Calculated properties

| crystal | symmetry | system | theory | remark | result | measured |
|---|---|---|---|---|---|---|
| trigonal LaGa2Ge2 | P-3m1 | - | HSE | - | density of electronic states g(E) within roughly 0.2 eV on either side of the Fermi level 0.275 states/eV per atom | - |
| tetragonal BaSr2PbSb2O | I4mm | - | r²SCAN | - | electron effective mass m* 0.46 m_e | - |
| monoclinic Cs3RbCu2P2 | Pm | (100) biaxial strain, ε = -2.4% | r²SCAN | - | cell parameter a 6.499 Å; lattice parameter b 6.093 Å; c lattice constant 6.836 Å; density ρ 4.403 g/cc; mean NN distance 2.895 Å; minimum first-shell distance around Rb 3.512 Å | - |
| trigonal PtAgCu | P3m1 | - | GGA-PBEsol | - | bulk modulus K 186 GPa | - |
| tetragonal AgNi2VS4 | P-42m | uniaxial [110] strain of +1.2% | GGA-PBEsol | - | average volume per atom 19.7 Å^3/atom | - |
| tetragonal NbRhNi | I4mm | constrained to the NbRhAu lattice | HSE | - | theoretical VBM–CBM gap 0.00 eV | - |
| monoclinic Mg3Pt6Co2Ni | C2/m | - | HSE | doubtful: the cell isn't fully relaxed | average volume per atom 14.6 Å^3/atom | - |
| rhombohedral MgCdSe2 | R3m | - | GGA-PBEsol | - | average volume per atom 27.2 Å^3/atom | - |
| tetragonal ZrAg2In4 | P4/mmm | - | r2SCAN+rVV10 | - | theoretical VBM–CBM gap 0.00 eV | - |
| rhombohedral vanadium(IV) sulfide (VS2) | R3m | - | rVV10 | without LO-TO splitting | highest Γ-point phonon frequency 391 cm⁻¹ | VS2 (P-3m1): highest zone-centre phonon = 390 cm⁻¹ (powder, 5 K, far-infrared absorption in a CsI pellet) |
| K3YLu2Te6 | C2/m | - | GGA-PBEsol | - | polycrystalline longitudinal sound velocity 3.210 km/s; aggregate shear-wave velocity VS 1.870 km/s; Debye temperature from elastic constants 191.6 K | - |
| cubic HfZn3 | Pm-3m | - | HSE | - | density of electronic states g(E) within roughly 0.2 eV on either side of the Fermi level 0.510 states/eV per atom; average Fermi velocity 5.803 10⁵ m/s; Hill-averaged shear modulus GH 34.31 GPa; Hill Young's modulus EH 92.52 GPa; second-order elastic constant C11 112.4 GPa; second-order elastic constant C12 96.45 GPa | - |
| rhombohedral AuNiTe2 | R-3m | - | GGA-PBEsol | - | bulk resistivity at room temperature 20.9 μΩ cm | - |
| Zn4RhNi | I4/mmm | - | optB86b-vdW | - | density of electronic states g(E) within roughly 0.2 eV on either side of the Fermi level 0.383 states/eV per atom | - |
| hexagonal Cd2MnS3 | P63mc | (11-20) biaxial strain, ε = +2% | GGA-PBEsol | not the ground state; without LO-TO splitting | highest Γ-point phonon frequency 315 cm⁻¹ | - |
| tetragonal Hg2PbGeP4 | I-4 | - | r²SCAN | - | ΔHf 0.08 eV atom⁻¹ | - |
| rhombohedral SrCaPt3Zn | R3m | external pressure of 20 GPa | r²SCAN | - | lowest zone-center optical phonon frequency (negative if imaginary) 82.34 cm⁻¹ | - |
| tetragonal Ge2Sn | P4/nmm | - | HSE | - | theoretical VBM–CBM gap 0.00 eV | - |
| cubic Sc3BSn | Pm-3m | - | r²SCAN | - | polycrystalline longitudinal sound velocity 6.555 km/s; aggregate shear-wave velocity VS 4.139 km/s; Debye temperature from elastic constants 498.2 K | - |
| monoclinic Mg4Pd6SbAs | C2/m | - | optB88-vdW | - | density of electronic states g(E) within roughly 0.4 eV on either side of the Fermi level 0.348 states/eV per atom | - |
| monoclinic AlZn | Cm | - | HSE | - | density of electronic states g(E) within roughly 0.2 eV on either side of the Fermi level 0.272 states/eV per atom | - |
| Au3Hg2In3Te8 | P-4 | - | SevenNet-l3i5 (machine-learned potential) | without LO-TO splitting | highest Γ-point phonon frequency 153 cm⁻¹ | - |
| orthorhombic Ag2PbSeTe2 | Cmc21 | - | HISS | doubtful | theoretical lowest direct bandgap 0.290 eV | - |
| rhombohedral In2Ga2N3Sb | R3m | - | PET-OMAD-S (machine-learned potential) | - | bulk modulus K 94 GPa | - |